Simulation summary

According to DFT-PBE, Mg2SnSiN4 (space group I-4) (remark: without LO-TO splitting) has a highest Γ-point phonon frequency of 750 1/cm.

According to PBE+D3(BJ), TlGaSSe (space group P-6m2) (+1% uniaxial strain along [1-100]) has an E_strained − E_unstrained of 0.453 meV atom⁻¹ and a σ_uniaxial (tensile > 0) of 0.617 GPa.

According to CHGNet 0.3.0 (machine-learned potential), rhombohedral LaSbSc2O6 (space group R32) (remark: without LO-TO splitting) has a highest Γ-point phonon frequency of 653 1/cm.

In experiments on La2O2S (P-3m1), the volume is 19.70 Å³/atom (diffraction). At the optB88-vdW level, hexagonal La2O2S shows a V/N of 20.0 Å³ per atom.

At the DFT-PBEsol level, orthorhombic ordered Si0.5Sn0.5 (space group Pmma) (-2.4% isotropic strain within the (100) plane) shows a d_max from Si to its first coordination shell of 2.551 angstrom and an ε_⊥ (normal to the (100) plane) of 1.617 %.

According to SevenNet-l3i5+D3(BJ) (machine-learned potential), BiSbS3 (space group R3m) has an elastic stiffness coefficient c44 of 27.51 GPa.

According to DFT-PBEsol, tetragonal ordered Ge0.5Si0.5O2 (space group I41md) (+1% uniaxial strain parallel to [110]) has an average transverse strain of -0.308 %.

According to PBE+D3(BJ), hexagonal WSeTe (space group P63mc) (-1.5% isotropic strain within the (0001) plane) (remark: without LO-TO splitting) has a highest Γ-point phonon frequency of 283 1/cm.

At the DFT-PBE level, tetragonal Sn2PbSrO6 (space group P4/mmm) (same cell size and shape as SrPbRu2O6) shows a calculated E_g^dir of 3.297 eV.

According to DFT-PBEsol, TaTiRu2Rh2Co2 (space group Pmmm) (-2.4% biaxial strain in the (001) plane) has a D(E) averaged from about 0.2 eV below to about 0.2 eV above E_F of 1.077 states/eV per atom, an E_strained − E_unstrained of 19.37 meV atom⁻¹ and an average in-plane normal stress (+ tensile, − compressive) of -9.855 GPa.

At the PBE+U level, monoclinic MnRuMg2O6 (space group P21/c) shows a net spin moment of 0.11 Bohr magnetons per atom.

According to MACE-MPA-0 (machine-learned potential), KRbAu2 (space group Fm-3m) has a lowest zone-center optical phonon frequency (negative if imaginary) of 23.65 1/cm.

Experiment gives Si0.5Ge0.5 (diamond-type random alloy, Fd-3m) a highest zone-centre phonon of 490 cm⁻¹ (film, 300 K, Raman scattering). At the DFT-PBEsol level, trigonal ordered Si0.5Ge0.5 (space group P3m1) (remark: without LO-TO splitting) shows a highest Γ-point phonon frequency of 478 1/cm.

At the DFT (LDA) level, orthorhombic CuCoSb6 (space group Pmn21) (+3% uniaxial strain parallel to [010]) shows a D(E) averaged from about 0.4 eV below to about 0.4 eV above E_F of 0.512 states/eV per atom, an E_strained − E_unstrained of 4.010 meV atom⁻¹ and a σ_uniaxial (tensile > 0) of 1.705 GPa.

At the MACE-MPA-0 (machine-learned potential) level, orthorhombic ordered Hf0.5Zr0.5O2 (space group Pmmn) shows a V/N of 11.5 Å³ per atom.

At the DFT (LDA) level, orthorhombic AlB3N4 (space group Imm2) shows a calculated E_g^dir of 2.720 eV.

At the DFT-PBE level, tetragonal ordered Zr0.5Ti0.5N (space group P4/mmm) (+0.75% isotropic strain within the (100) plane) shows a D(E) averaged from about 0.2 eV below to about 0.2 eV above E_F of 0.436 states/eV per atom, an average electron speed at the Fermi level of 7.027 10⁵ m/s, an E_strained − E_unstrained of 1.882 meV atom⁻¹ and an average in-plane normal stress (+ tensile, − compressive) of 3.818 GPa.

At the PET-MAD-S 1.6 (machine-learned potential) level, trigonal AlY2Sc3N6 (space group P3m1) shows a lowest zone-center optical phonon frequency (negative if imaginary) of 106.8 1/cm.

At the DFT-PBE level, monoclinic In2CdSe2Te2 (space group C2) (+3% uniaxial strain parallel to [100]) shows a V/N of 34.1 Å³ per atom.

According to DFT-PBEsol, orthorhombic Ga2SrSe4 (space group Cccm) (remark: doubtful) has an orientationally averaged effective hole mass (harmonic average) of 0.642 m_e.

At the DFT-PBE level, ScBN2 (space group P3m1) shows a calculated E_g^dir of 2.101 eV.

According to DFT-PBE, BaNCTeCl (space group P21/m) has an a-axis lattice constant of 6.048 angstrom, a unit cell dimension b of 4.657 angstrom, a c-axis lattice parameter of 10.26 angstrom, a density ρ of 3.808 g/cm³, an average nearest-neighbor distance ⟨d_NN⟩ of 2.084 angstrom and a conventional-cell β of 99.79 °.

Experiment gives AgZr2 (I4/mmm) a volume of 21.08 Å³/atom (diffraction). According to PET-OMat-S (machine-learned potential), AgZr2 (space group I4/mmm) has a V/N of 21.5 Å³ per atom.

At the PBE+D3(BJ) level, orthorhombic ordered GaP0.5As0.5 (space group Pmn21) (+2% isotropic strain within the (001) plane) shows a V/N of 22.3 Å³ per atom.